DFT results

Formula	Symmetry	measured	Functional	Remark	Result
CaHf2F11	Ibam	-	r2SCAN	-	net spin moment (with spin-orbit coupling) 1.00 μB per formula unit
Ca2Pd2Sn	C2/c	-	HSE06	-	computed band gap 0.00 eV
CaY2Cu3	P4/mmm	-	r2SCAN	-	interband ε2 (3 eV) 7.0; interband ε2 (5 eV) 6.9
YCoNiGe2	I-4m2	-	r2SCAN	-	mean Bader basin volume (Y) 15.1 Å³; mean Bader basin volume (Co) 13.8 Å³; mean Bader basin volume (Ni) 14.0 Å³; mean Bader basin volume (Ge) 18.3 Å³
Y2ZrNbN4	P2/m	-	r2SCAN	-	energy of formation -1.76 eV/atom
Zr3Ni2AuAl3	P-62m	-	r2SCAN	metallic, and in good metals electrons carry most of the heat	bulk over shear modulus 2.08; longitudinal sound speed 5.67 km/s; transverse sound speed 3.07 km/s; mean sound speed 3.43 km/s; Debye temperature 399 K; minimum lattice thermal conductivity 1.0 W/(m K)
MnFe	Imma	-	r2SCAN	-	log moment slope with log volume 0.72; hydrostatic bulk modulus 114 GPa
MgCoF5	C2/c	-	r2SCAN+U shifted to the HSE06 gap	-	refractive index at 589 nm (at 3° from c) 1.48; refractive index at 589 nm (along b) 1.53; refractive index at 589 nm (nearly perpendicular to the bc plane) 1.62
Nb5Se2	I4/mmm	-	r2SCAN+rVV10	-	density 7.83 g/cm³
NaCr2CmO8	I-4m2	-	r2SCAN	-	mean Bader basin volume (Na) 8.0 Å³; mean Bader basin volume (Cr) 7.0 Å³; mean Bader basin volume (Cm) 16.5 Å³; mean Bader basin volume (O) 15.8 Å³
LaSc2MgCu4	R-3m	-	r2SCAN	-	absorption of a small sphere in water (400 to 700 nm) 26 μm²/μm³; absorption of a small sphere in water (700 to 1350 nm) 4.6 μm²/μm³
CsNdZnTe3	Cmcm	volume 36.83 Å³/atom (153 K, diffraction)	r2SCAN+rVV10	-	volume 37.1 Å³/atom
L11 PdAg	R-3m	-	r2SCAN	-	interband ε2 (0.5 eV) 21; interband ε2 (0.75 eV) 21; interband ε2 (1 eV) 23; interband ε2 (1.25 eV) 20; interband ε2 (1.5 eV) 18; interband ε2 (2 eV) 14
Ce2Co4GeP3	P-4m2	-	r2SCAN	-	mean Bader basin volume (Ce) 17.8 Å³; mean Bader basin volume (Co) 11.8 Å³; mean Bader basin volume (Ge) 14.2 Å³; mean Bader basin volume (P) 16.1 Å³
CaPu2I6	C2/m	-	r2SCAN+rVV10	-	volume 40.6 Å³/atom
CsLiCu2Cl4	I222	-	r2SCAN+rVV10	-	electron density of states mass 0.63 m_e; effective density of conduction states at 300 K 1.3e+19 per cm³; distance to the next conduction band 0.92 eV; hole mass 1.9 m_e; hole density of states mass 1.8 m_e; effective density of valence states at 300 K 5.9e+19 per cm³
Sr4HfTi3O12	Cmmm	-	r2SCAN	-	density 5.76 g/cm³
Fe2CoP	I-4	-	r2SCAN	-	volume 11.2 Å³/atom
CuBr2 (cupric bromide)	C2/m	-	r2SCAN+rVV10	-	hole mass (along b) 0.35 m_e; hole mass (at 5° from the normal to the ab plane) 24 m_e
LaPd5Sn2	Immm	-	r2SCAN	-	permittivity at 633 nm (ε1) 0.87; permittivity at 633 nm (ε2) 15
Zr5Zn	Cmmm	-	r2SCAN	-	plasma frequency 2.85 eV; rms Fermi velocity 2.80 ×10⁵ m/s; resistivity times mean free path 18.1 ×10⁻¹⁶ Ω m²; lowest plasma frequency 2.72 eV; highest plasma frequency 3.08 eV; resistivity times mean free path along best axis 16.6 ×10⁻¹⁶ Ω m²
W2Mo9	C2/m	-	r2SCAN	-	states at the Fermi level 0.52 per eV per atom
AgTiO(PO4) (silver titanyl phosphate)	Pna2_1	-	r2SCAN	-	mean Bader charge (Ag) 0.76 e; mean Bader charge (Ti) 2.39 e; mean Bader charge (P) 3.88 e; mean Bader charge (O) -1.41 e
Ti5Ga2C3	R-3m	-	r2SCAN	-	shear modulus 129 GPa; Young's modulus 306 GPa; Poisson ratio 0.19; density 5.32 g/cm³; hydrostatic bulk modulus 162 GPa; universal anisotropy index 0.04
V6GaSi	Pm-3	-	r2SCAN	-	field gradient Vzz (V) 3.17 ×10²¹ V/m²; field gradient's asymmetry (V) 0.25; quadrupole coupling size (V) 3.98 MHz; highest NQR line (V) 0.849 MHz; field gradient Vzz (Ga) 0.00 ×10²¹ V/m²; field gradient Vzz (Si) 0.00 ×10²¹ V/m²
CaLaY2	R-3m	-	r2SCAN	-	site moments (La) -0.04 μB; site moments (Y) 0.14 μB
CsLuFeS3	Cmcm	-	r2SCAN+rVV10	-	computed band gap 0.24 eV
Ca2LaSnN	P4/mmm	-	r2SCAN	-	interband ε2 (3 eV) 12; interband ε2 (5 eV) 6.8
KScCu2P2	P-3m1	-	r2SCAN	-	colour CIELAB (L*) 72; colour CIELAB (a*) 2; colour CIELAB (b*) 9; colour CIELAB (C*) 9
Ti4Cu3Au	P4mm	-	r2SCAN	-	electrons per atom (filled shells, Ti 3d) 3.0; band centre from the Fermi level (filled shells, Ti 3d) -1.44 eV; electrons per atom (filled shells, Cu 3d) 9.7; band centre from the Fermi level (filled shells, Cu 3d) -3.30 eV; electrons per atom (filled shells, Au 5d) 9.5; band centre from the Fermi level (filled shells, Au 5d) -5.73 eV
RbZn2InCl6	C2/c	-	r2SCAN+rVV10	-	field gradient Vzz (Rb) 2.35 ×10²¹ V/m²; field gradient's asymmetry (Rb) 0.10; quadrupole coupling size (Rb) 7.60 MHz; highest NQR line (Rb) 3.81 MHz; field gradient Vzz (Zn) 4.22 ×10²¹ V/m²; field gradient's asymmetry (Zn) 0.44
Eu(SH)Br	P63mc	-	r2SCAN+rVV10	-	mean electron mass 0.68 m_e